Simulation summary

formula	symmetry	method	volume per atom [Å³/atom]	experiment
Pb2SnSTeSe	Cmcm	MACE-MPA-0 (machine-learned potential)	31	-
ZnSi2O5	Cmcm	DFT (r2SCAN)	10	-
Pb3P2Se6	P-3	PET-OMAD-S (machine-learned potential)	28	-
Al1 Te1	#225	DFT (r2SCAN)	25	-
Cd3 Mg2 S1 Se4	#160	PET-MAD-S 1.6 (machine-learned potential)	27	-
Co3 Ge1 Si3	#8	DFT (r2SCAN)	13	-
Al3 Co2	#164	PET-OMat-S (machine-learned potential)	14	-
Mn3 Si1	#166	r²SCAN+rVV10	12	Mn3 Si1 (Fm-3m): volume 11.71 Å³/atom (diffraction)
Ag4 Mg1 Pd5	#123	r²SCAN+rVV10	16	-
ScFeCo2C	P4/mmm	DFT (r2SCAN)	11	-
Cu2 Ge1 O6 Si1	#25	rev-vdW-DF2	12	-
Ge1 S12 Sn4 Zr1	#12	rev-vdW-DF2	22	-
Ba3 S5 Sn1 Sr1	#8	DFT (PBEsol)	30	-
Cu2 Ir3	#166	CHGNet 0.3.0 (machine-learned potential)	14	-
Al4 V2 Y1	#139	DFT (r2SCAN)	17	-
Ga2 P1 Sb1	#8	r²SCAN+D3(BJ)	24	-